Simulation summary

When cochromite (CoCr2O4) (on the r2SCAN+U structure) is calculated with r2SCAN+U with independent particles and G0W0's gap, the electronic dielectric constant is 5.14.
We ran HSE06+D3 on BaGa2Si2O8 in C2/c, No. 15 and found that its electronic dielectric constant is 2.62.
When Bi2O2Se in I4/mmm is calculated with DFT-PBE, the electronic dielectric constant is 12.7. Experimentally, it has an electronic permittivity of 13.3 (single crystal, in the basal plane, infrared reflectivity fit).
When columbite MgNb2O6 is calculated with RPBE, the electronic dielectric constant is 4.78.
We ran r2SCAN0 on Ba3ZnSb2O9 in P63/mmc and found that its electronic dielectric constant is 3.58.
When rocksalt BaO is calculated with DFT-HSE06, the electronic dielectric constant is 3.68. Experiment gives it an electronic permittivity of 4 (298 K).
We ran DFT-r2SCAN on NdPO4 in P2_1/c, No. 14 (on the r2SCAN+rVV10 structure) and found that its electronic dielectric constant is 3.32.
When BaDy2CuO5 in Pnma, No. 62 is calculated with DFT-PBEsol, the electronic dielectric constant is 7.18.
We ran revPBE on beta-Bi2Mo2O9 and found that its electronic dielectric constant is 4.85.
When hexagonal CdS (on the r2SCAN+rVV10 structure) is calculated with DFT-HSE06 (remark: on the structure from r²SCAN+rVV10), the electronic dielectric constant is 5.09. In experiments on it, the electronic permittivity is 5.38.
When rocksalt SrS in Fm-3m, No. 225 (on the r2SCAN+rVV10 structure) is calculated with DFT-HSE06 (remark: on the structure from r²SCAN+rVV10), the electronic dielectric constant is 4.21. Experiment gives it an electronic permittivity of 4.4 (rock-salt).
When ZnTe in F-43m is calculated with DFT-PBEsol, the electronic dielectric constant is 9.07. In the lab, ZnTe (F-43m) shows an electronic permittivity of 7.28.